DFT results

According to TPSS, LaKSeTe (R3m, no. 160) has a hole mass (harmonic mean over directions) of 0.597 m_e.
At the BEEF-vdW level, HfPd2Cu (P4/mmm) shows a volume of 16.3 Å³/atom.
According to DFT (r2SCAN), Ru$_{3}$Mo$_{3}$Ni$_{2}$ (P4mm, no. 99) (at the lattice parameters of W$_{3}$Mo$_{3}$Ni$_{2}$) has an elastic constant C33 of 302.2 GPa, an elastic constant C44 of 120.3 GPa, a Poisson's ratio (Hill average) of 0.274, a longitudinal speed of sound in a polycrystal of 5.716 km/s, a transverse speed of sound in a polycrystal of 3.190 km/s and an elastic Debye temperature of 434.4 K.
At the PET-OMat-S (machine-learned potential) level, Au$_{2}$AlInO$_{4}$ (R$\bar{3}$m, no. 166) (at the lattice parameters of Au$_{2}$AlGaO$_{4}$) shows a shear modulus (Hill average) of 41.57 GPa, a Young's modulus (Hill average) of 117.0 GPa, an elastic constant C11 of 274.1 GPa, an elastic constant C12 of 132.8 GPa, an elastic constant C13 of 155.6 GPa and an elastic constant C33 of 533.2 GPa.
According to DFT (r2SCAN), Mo2Cu3Ni3 (P-6m2) (+3.6% shear strain between [0001] and [11-20]) has a mean distance to the nearest neighbour of 2.526 Å, a shortest distance from Cu to its first shell of neighbours of 2.514 Å and a longest distance from Cu to its first shell of neighbours of 2.664 Å.
At the DFT (r2SCAN) level, Ta$_{4}$TiCrFe$_{2}$ (P4/mmm, no. 123) (remark: doubtful) shows a formation energy of -0.01 eV/atom.
At the DFT (PBEsol) level, KHSO$_{3}$ (P$\bar{1}$, no. 2) shows a formation energy of -1.52 eV/atom.
According to DFT (PBEsol), CdZn$_{4}$Se$_{3}$Te$_{2}$ (Cm, no. 8) has a bulk modulus of 55 GPa.
According to DFT (r2SCAN), CsTlAg$_{2}$Br$_{4}$ (I222, no. 23) has a formation energy of -1.04 eV/atom.
According to DFT (PBEsol), Co2PtNi2Al5 (Amm2) has a formation energy of -0.69 eV/atom.
At the hybrid DFT (HSE06) level, Pt$_{5}$Cu$_{3}$ (Cmmm, no. 65) shows a density of states within about 0.2 eV of the Fermi level of 0.619 states/eV per atom, a shear modulus (Hill average) of 64.30 GPa, a Young's modulus (Hill average) of 175.4 GPa, a Poisson's ratio (Hill average) of 0.364, a longitudinal speed of sound in a polycrystal of 4.174 km/s and a transverse speed of sound in a polycrystal of 1.931 km/s.
According to DFT (PBEsol), Mn3Si (P63/mmc) (spins 120° order) has a net magnetic moment of 0.00 μB/atom.
At the non-SCC DFTB+LJ (tight binding) level, C15H10O2 (P-1) (at 3 GPa) (remark: doubtful) shows a hole mass (harmonic mean over directions) of 6.820 m_e.
According to hybrid DFT (HSE06), Rb$_{2}$MnBr$_{4}$ (I4/mmm, no. 139) (at the lattice parameters of Rb$_{2}$MnCl$_{4}$) has a net magnetic moment of 0.71 μB/atom.
At the optB88-vdW+SOC level, NiPd2Fe (P4/mmm) (-1% biaxial strain in the (001) plane) shows a density of states within about 0.2 eV of the Fermi level of 0.914 states/eV per atom, a largest spin moment on one atom of 3.079 μB and a largest orbital moment on one atom, in size of 0.071 μB.
At the mBEEF level, La$_{2}$Ag$_{2}$ZnCd (P$\bar{3}$m1, no. 164) (remark: doubtful: it includes the strain energy of another functional's geometry) shows a formation energy of -0.39 eV/atom.
At the PBEsol+DMFT level, Ni (Fm-3m) shows a calculated band gap of 0.00 eV. When Ni (Fm-3m) is measured, the band gap is 0 eV (a metal, no gap).
According to DFT (PBEsol), Pb$_{3}$GeO$_{8}$ (P2, no. 3) (ε$_{biax}$ = -1.5% in the (001) plane) has an energy relative to the unstrained cell of 4.189 meV/atom and a mean in-plane stress, positive in tension of -3.380 GPa.
According to r²SCAN-L, MgCrRh$_{2}$ (P4/mmm, no. 123) has a density of states within about 0.2 eV of the Fermi level of 0.768 states/eV per atom, a mean Fermi velocity of 2.416 10⁵ m/s, a spin polarisation near the Fermi level of 62.34 % and a largest spin moment on one atom of 2.304 μB.
According to DFT (PBEsol), AgFeSnSe$_{4}$ (Imma, no. 74) (ε$_{biax}$ = +2% in the (001) plane) has a volume of 22.3 Å³/atom.
At the r²SCAN+D3(BJ) level, C3S2 (Cmce) (+4.5% shear strain between [100] and [010]) shows a calculated band gap of 1.99 eV.
At the DFT (PBEsol) level, ZnIn$_{3}$AsTe$_{4}$ (P1, no. 1) shows a hole mass (harmonic mean over directions) of 0.135 m_e.
According to DFT (r2SCAN), CdAuSb (P6$_{3}$mc, no. 186) has a density of states within about 0.2 eV of the Fermi level of 0.326 states/eV per atom.
At the DFT (r2SCAN) level, HfZr$_{3}$Ni$_{2}$Ge$_{2}$Si$_{2}$ (Cm, no. 8) shows a lattice constant a of 9.832 Å, a lattice constant b of 3.900 Å, a lattice constant c of 9.595 Å, a density of 7.885 g/cm³, a mean distance to the nearest neighbour of 2.489 Å and a β of the conventional cell of 118.1 °.